Computed values

Within r²SCAN+rVV10, B3AsP2 in Imm2, no. 44 is found to have a shear modulus G of 161 GPa and an elastic modulus (E) of 363 GPa.
berlinite (aluminum orthophosphate) in P3221, no. 154 was studied in r²SCAN+rVV10, where its calculated density equals 2.69 g/cc, its E_hull (compound itself excluded from the hull) equals -66 meV per atom and its cohesive energy (E_coh) equals 6.00 eV/atom. Experimentally, AlPO4 (P3221) has a density of 2.64 g/cm³ (berlinite, natural crystal).
Within r²SCAN+rVV10, CoRhZrTe6 in Pm, no. 6 is found to have a heat of formation of -0.51 eV/atom.
Within r²SCAN, NiPd11Tl4H3 in I-4m2, no. 119 (NSP calculation) is found to have a heat of formation of -0.22 eV/atom.
Ta3W4 in C2/m, no. 12 (NSP calculation) was studied in r²SCAN, where its heat of formation equals -0.08 eV/atom.
Within r²SCAN, Pd2Al3O7 in P3, no. 143 (remark: the magnetic order is undecided) is found to have a site magnetic moment (max.) of 0.31 Bohr magnetons, a saturation magnetization of 0.02 T, an absolute spin polarisation at the Fermi level of 78 % and an energy change from FM to the most stable non-FM ordering of 1 meV per magnetic atom.
LaFe5P3 in Cmcm was studied in GGA-PBEsol, where its magnetic moment equals 0.00 μB/atom.
Within r²SCAN+rVV10, MgNiGe3As4 in P3m1, no. 156 (remark: the magnetic order is undecided) is found to have a site magnetic moment (max.) of 0.42 Bohr magnetons, a saturation magnetization of 0.00 T, an absolute spin polarisation at the Fermi level of 1 % and an energy change from FM to the most stable non-FM ordering of 3 meV per magnetic atom.
Within HSE06+D3, Cu5TeS4 in P-3m1, no. 164 is found to have a heat of formation of -0.15 eV/atom.
Sc3AlCrN5 in Cm, no. 8 was studied in r²SCAN, where its heat of formation equals -1.78 eV/atom.
FeGeO3(OH) in Cc was studied in r²SCAN, where its bulk modulus B equals 176 GPa.
Within HSE, Ra2SiO4 in Pnma, no. 62 is found to have a magnetic moment of 0.00 μB/atom.
K2SrSi4 in P213, no. 198 was studied in HSE, where its calculated smallest direct band-gap energy Eg,dir equals 2.34 eV and its calculated Eg^SOC equals 2.23 eV.
MgTi(BO3)2 in R-3, no. 148 was studied in HSE, where its calculated electronic band gap equals 4.69 eV.
Within r²SCAN, BaNb2Ni in P4bm, no. 100 is found to have a calculated density of 5.53 g/cc, an E_hull (compound itself excluded from the hull) of 73 meV per atom, a cohesive energy (E_coh) of 4.94 eV/atom and a density of states at the Fermi energy of 0.98 per eV per atom.
A (110)-oriented surface of Fe2Rh2H in Cmce, no. 64 was studied in r²SCAN, where its specific surface energy equals 2.03 J/m2.
A (331)-oriented surface of TiMnOsAl in F-43m, no. 216 was studied in r²SCAN+rVV10, where its specific surface energy equals 2.50 J/m2.
Within HSE, rock-salt manganese monoxide in Fm-3m, no. 225 is found to have a calculated electronic band gap of 2.94 eV. In experiments on MnO (Fm-3m), the band gap is 4.1 eV (powder, O K-edge x-ray emission and absorption).
Within r²SCAN, Ba3Nb2Mo2O12 in Fdd2, no. 43 is found to have a shear modulus G of 106 GPa and an elastic modulus (E) of 263 GPa.
Ga2Ge3N4 in P1, no. 1 was studied in r²SCAN, where its calculated electronic band gap equals 1.05 eV.
Within r²SCAN+U, Fe3O4 in C2/m is found to have a calculated electronic band gap of 0.83 eV.
Fe2P3O10Cl in Pc, no. 7 was studied in r²SCAN, where its shear modulus G equals 21 GPa and its elastic modulus (E) equals 53 GPa.
Within GGA-PBEsol, a (010)-oriented surface of FeSi2P3 in Imm2, no. 44 is found to have an E_vac − EF of 5.29 eV.
Within HSE, Cs4Fe2Mo2O11 in P21/m is found to have a calculated smallest direct band-gap energy Eg,dir of 4.25 eV.
Within r²SCAN+U, Fe17O24 in Pm, no. 6 is found to have a magnetic moment of 0.00 μB/atom.
Within r²SCAN+U, CrMo2O6 in P42/mnm is found to have a magnetic moment of 0.67 μB/atom.
La3Co14Ir in P-62m, no. 189 was studied in r²SCAN, where its calculated density equals 8.80 g/cc, its E_hull (compound itself excluded from the hull) equals 134 meV per atom, its cohesive energy (E_coh) equals 4.72 eV/atom and its density of states at the Fermi energy equals 0.80 per eV per atom.
ScTi5N6 in C2/m, no. 12 was studied in PBEsol+DMFT at 600 K, paramagnetic, where its ratio of the DMFT effective mass to the band mass equals 1.19, its coefficient of the T-linear electronic heat capacity per formula unit in DMFT equals 12.4 mJ/(mol K²), its equal-time local moment from DMFT equals 1.43 Bohr magnetons, its long-time μ_loc (DMFT) equals 0.09 Bohr magnetons and its charge gap of the paramagnetic DMFT solution equals 0.0 eV.
Cs3Au3Bi2 in C2/c was studied in r²SCAN, where its cell volume per atom equals 41.8 Å³/atom.
A (10-10)-oriented surface of La2BiS in P63/mmc, no. 194 was studied in r²SCAN, where its E_vac − EF equals 3.52 eV.
Within r²SCAN, Ca3ScAlSb4 in R3c, no. 161 is found to have a heat of formation of -0.94 eV/atom.
ZnGaAlO4 in P4122, no. 91 was studied in r²SCAN, where its calculated density equals 5.44 g/cc, its E_hull (compound itself excluded from the hull) equals 4 meV per atom and its cohesive energy (E_coh) equals 5.20 eV/atom.